DFT results

We ran PBEsol on Sr2ZrGeO6 [Fm-3m] and found that its average volume per atom is 12 Å^3/atom. When In2GaAlP4 [P1] (Cm ordering, 46% unlike pairs) is calculated with SevenNet-l3i5+D3(BJ) (machine-learned potential), the average volume per atom is 23 Å^3/atom. When Hf2ZrTiN4 [Cmmm] is calculated with PBE, the average volume per atom is 11 Å^3/atom. When unstrained Ag (P63/mmc) is measured, the volume is 17.81 Å³/atom (diffraction). We ran SCC-DFTB (tight binding) on hcp Ag [P63/mmc] (-0.5% uniaxial strain along [0001]) and found that its average volume per atom is 19 Å^3/atom. We ran LDA on zirconium trisulfide (ZrS3) [P2_1/m] ((001) biaxial strain, ε = -2%) and found that its average volume per atom is 19 Å^3/atom. When Sn3Se2Te [I4/mmm] ((100) biaxial strain, ε = -2%) is calculated with PBEsol, the average volume per atom is 27 Å^3/atom. When In2AsSb [Pmn21] is calculated with PET-MAD-S 1.6 (machine-learned potential), the average volume per atom is 32 Å^3/atom. As measured, unstrained KYS2 (R-3m) has a volume of 25.54 Å³/atom (293 K, diffraction). We ran WC on KYS2 [R-3m] (+1.5% [11-20] uniaxial strain) and found that its average volume per atom is 25 Å^3/atom.